According to r2SCAN+rVV10, InSn7As2 (P1) has an energy of formation of 0.02 eV/atom.
At the r2SCAN+rVV10 level, orthorhombic Ba2 Sn1 (Pnma) shows a bulk modulus of 22 GPa.
At the r2SCAN+rVV10 level, the (114) surface of Cd2SnSiAs4 (I-4) shows a surface energy of 0.80 J/m2.
At the r²SCAN level, cubic La1 Ru1 Sn3 (Pm-3n) shows a net moment of 0.00 μB/atom.
According to r²SCAN, YMnC2 (Cmcm) has a calculated band gap of 0.00 eV.
At the HSE level, rhombohedral Ag3 In4 Na1 S8 (R-3m) shows a calculated band gap of 0.86 eV.
At the r²SCAN level, rhombohedral Lu2 O3 (R-3c) (temperature: 300) shows a lattice thermal conductivity along c at 300 K by the Boltzmann equation in r2SCAN of 15.26 W/(m K). In experiments on Lu2 O3 (cubic, Ia-3), the thermal conductivity is 12.5 W/(m K).
At the r²SCAN level, the (20-25) surface of Ta3N (R-3c) shows a work function of 3.89 eV.
According to r²SCAN, Rh4Pd4Ge (I4/mmm) (remark: the magnetic order is undecided) has a largest atomic moment of 0.37 μB, a magnetisation of 0.16 T, a size of the spin polarisation at Fermi level of 2 % and a lead of parallel spins over the best other order of 0.0 meV per magnetic atom.
At the AMSET without the carriers' screening of phonons (r2SCAN's bands fitted to HSE06's, with spin-orbit coupling) level, K4ZnBi2 (R-3m) (temperature: 600, bands: hse06, carriers: holes, doping: 19) shows a Seebeck coefficient with 10¹⁹ holes per cm³ at 600 K by AMSET of 415 μV/K, a peak power factor with holes at 600 K by AMSET of 1.8 μW/(cm K²), a peak power factor with holes at 600 K by AMSET along the best axis of 2.6 μW/(cm K²), a ratio of the best axis's peak power factor with holes at 600 K by AMSET to the worst axis's at that doping of 17.8 and a peak figure of merit with holes at 600 K for an assumed lattice of 0.11.
At the r²SCAN level, the monoclinic C1 N1 Zr2(101) surface (C2/m) shows a surface energy of 1.63 J/m2.
According to r2SCAN+rVV10, hexagonal As2 S3 (P6$_{3}$) has a volume of 25.8 Å³/atom. In the lab, As2 S3 (P21/c) shows a volume of 23.38 Å³/atom (diffraction).
At the r²SCAN level, orthorhombic B1 Nb2 Ti1 (Pmmn) shows a density of 7.10 g/cm³, an energy above competing phases of 43 meV/atom, a cohesive energy of 6.34 eV/atom and a states at Fermi level of 0.95 per eV per atom.
According to r²SCAN, orthorhombic Ni3 Pa2 Pr1 (Cmcm) has a bulk modulus of 93 GPa.
At the DD-RSH-CAM with spin-orbit coupling level, orthorhombic In1 S1 (Pbca) shows a calculated band gap of 2.56 eV. Experimentally, In1 S1 (orthorhombic, Pnnm) has a band gap of 2.11 eV (single crystal, 10 K, optical absorption).
According to r²SCAN, rhombohedral Ga1 N1 (R3m) has a density of 6.11 g/cm³, an energy above competing phases of -643 meV/atom and a cohesive energy of 4.47 eV/atom. Experimentally, Ga1 N1 (P63mc) has a density of 6.1 g/cm³ (298 K) and a cohesive energy of 203 kcal/mol, or 4.4 eV per atom (heat of atomisation at 298 K).
At the r2SCAN+rVV10 level, cubic Cd1 Te1 (Pa-3) shows an energy of formation of -0.46 eV/atom. When Cd1 Te1 (F-43m) is measured, the formation enthalpy is -92.5 kJ/mol (single crystal, 298 K).
According to r²SCAN, the (110) surface of CaB2C14 (Fmm2) has a surface energy of 2.54 J/m2.
According to r2SCAN+rVV10, monoclinic O4 Sc6 Se5 (C2/m) has a calculated band gap of 1.37 eV.
According to r2SCAN+U, ZnMnO2 (I-42d) has a net moment of 0.00 μB/atom.
According to r²SCAN, VMo3N4 (P63mc) has an energy of formation of -0.68 eV/atom.
According to GGA-PBEsol, the (221) surface of VWTc2 (Fm-3m) has a work function of 4.35 eV.
According to Boltzmann equation in r2SCAN, rhombohedral Lu1 Mg6 Na1 S8 (R-3m) (temperature: 300) has a mean lattice thermal conductivity at 300 K by the Boltzmann equation in r2SCAN of 8.80 W/(m K), a lattice thermal conductivity in r2SCAN at 300 K in the worst direction of 2.14 W/(m K), a ratio of the lattice thermal conductivity in r2SCAN at 300 K in the best direction to that in the worst of 5.7, a mean width of the phonons, as a share of their frequency, in r2SCAN at 300 K of 1.2 % and a share of the lattice thermal conductivity that is tunnelling between modes at 300 K by the Boltzmann equation in r2SCAN of 2.01 %.
According to r²SCAN, SrY3Te4 (Pm-3m) has a contrast of the reflectance between polarisations at 555 nm of 0 points.